DFT results

- GeSi3 in Fmm2, -0.5% uniaxial strain along [001]: GFN1-xTB (tight binding) volume 23.7 Å³/atom
- CuNbO3 in Cc: r²SCAN volume 11.0 Å³/atom; vs experiment: CuNbO3 (C2/m): volume 13.54 Å³/atom (diffraction)
- 4H hexagonal Ag, uniaxially strained by -0.75% along [1-100]: EAM (force field) energy relative to the unstrained cell 0.246 meV/atom, uniaxial stress, positive in tension -0.610 GPa
- Ge3C in P6_3mc: r²SCAN density of states within about 0.2 eV of the Fermi level 0.141 states/eV per atom
- Ge5As3 in Pm-3m: PBE density of states within about 0.2 eV of the Fermi level 0.523 states/eV per atom
- Ga2AlP2As in P3m1: PBEsol bulk modulus 80 GPa
- Pb4SnSe5 in R-3m: PBE (remark: doubtful: the gap is so narrow that the bands may be inverted) mean electron mass 0.11 m_e
- SnPtSe4 in P2/m, -0.5% equibiaxial strain in (100): r²SCAN+D3(BJ) lattice constant a 5.800 Å, lattice constant b 3.762 Å, lattice constant c 6.485 Å, density 7.391 g/cm³, mean distance to the nearest neighbour 2.548 Å, shortest distance from Sn to its first shell of neighbours 2.666 Å
- IrCo2Ag in P3m1: PBE density 12.67 g/cm³, mean distance to the nearest neighbour 2.531 Å, lattice constant a 2.688 Å, lattice constant c 8.754 Å, mean distance from the Ir site to its 12 nearest neighbours 2.727 Å
- Bi2Te3, 2D sheet: PBE (remark: without LO-TO splitting) top optical phonon 142 cm-1
- K2Ag2SeTe in P4mm, under biaxial strain of +2% in the (001) plane, other dimensions fixed: HSE06 calculated smallest direct gap 1.216 eV
- Sn3C2Ge in P63mc, +1.5% biaxial strain in the (11-20) plane: PET-OMAD-S (machine-learned potential) energy relative to the unstrained cell 3.802 meV/atom, mean in-plane stress, positive in tension 2.073 GPa
- ZrNbCN in P4/mmm, P4/mmm ordered phase, 33% dissimilar pairs: optB88-vdW density of states within about 0.4 eV of the Fermi level 0.382 states/eV per atom
- In3Ge2 in R-3m: LDA density of states within about 0.2 eV of the Fermi level 0.449 states/eV per atom
- Cu6CTe in P-6m2: LDA volume 13.1 Å³/atom
- GeSiN2O in Cm, +2.4% uniaxial strain along [001], other dimensions held: PBEsol mean distance to the nearest neighbour 1.717 Å, shortest distance from Si to its first shell of neighbours 1.640 Å, longest distance from Si to its first shell of neighbours 1.750 Å
- IrHf2NbO8 in Cmm2: LDA density 9.199 g/cm³, mean distance to the nearest neighbour 1.995 Å, lattice constant a 6.680 Å, lattice constant b 6.720 Å, lattice constant c 6.194 Å, mean distance from the Ir site to its 6 nearest neighbours 2.034 Å
- HfSiO4 in C2: PBEsol0 calculated band gap 7.11 eV; vs experiment: HfSiO4 (amorphous): band gap 6.0 eV
- 2H-SiC in P63mc: revPBE calculated band gap 2.35 eV; vs experiment: band gap 3.3 eV (2H)
- CuIn in R-3m, on the lattice of AuIn: revPBE calculated band gap 0.00 eV
- TiSnSe2Te2, 2D sheet: PBE calculated band gap 0.00 eV
- KAuSeO6 in P312, at 12 GPa: PBE volume 12.9 Å³/atom
- TiWCo6 in P-6m2: r²SCAN density of states within about 0.2 eV of the Fermi level 0.846 states/eV per atom
- pyrochlore La2Ti2O7 in Fd-3m, +1% uniaxial strain along [110]: HSE06 calculated band gap 4.28 eV; vs experiment: unstrained La2Ti2O7 (P21): optical gap 4.0 eV